DFT results

| compound | symmetry | case | expt. | method | remark | result |
|---|---|---|---|---|---|---|
| SnGeS₂ | R3̄m | - | - | MACE-MPA-0 (machine-learned potential) | - | GH 25.83 GPa; Hill Young's modulus EH 68.44 GPa; C11 95.45 GPa; C12 39.56 GPa; C13 56.57 GPa; C33 91.36 GPa |
| ZnBe₂F₆ | C222 | biaxially strained by +0.8% in the (001) plane | - | r2SCAN | - | direction-averaged hole mass mh (harmonic mean) 3.897 m₀; E_strain 0.108 meV per atom; average in-plane stress (σxx + σyy)/2 (tensile > 0) 0.329 GPa |
| 39R-carborundum | - | biaxially strained by +4.5% in the (0001) plane | unstrained SiC (6H, P63mc): hole mass = 1 m_e | mBJ | - | direction-averaged hole mass mh (harmonic mean) 0.528 m₀ |
| HfSi₅N₈ | Pm | - | - | GFN1-xTB (tight binding) | doubtful | conduction-band effective mass 6.48 m₀ |
| beta-cobalt metal | - | - | Young's modulus = 199.7 GPa (β (fcc), 298 K), C11 = 225 GPa (298 K); Co (P63/mmc): shear modulus = 77.47 GPa (polycrystal, averaged literature data, extrapolated to 0 K with empirical linear temperature law) | RPBE | - | D(E) averaged from about 0.2 eV below to about 0.2 eV above EF 1.190 states/eV per atom; average electron speed at the Fermi level 3.701 10⁵ m/s; spin polarisation near the Fermi level -74.53 %; GH 93.28 GPa; Hill Young's modulus EH 240.7 GPa; C11 265.2 GPa |
| SnPb₄S₃Te₂ | I4mm | - | - | r2SCAN | - | calculated minimum direct band gap 0.202 eV |
| KBiSn2O6 | C2/m | - | - | r²SCAN+D3(BJ) | - | formation enthalpy -1.6 eV/atom |
| zirconium(IV) telluride | P3̄m1 | - | - | r²SCAN+rVV10 | - | cell volume per atom 31 Å^3/atom |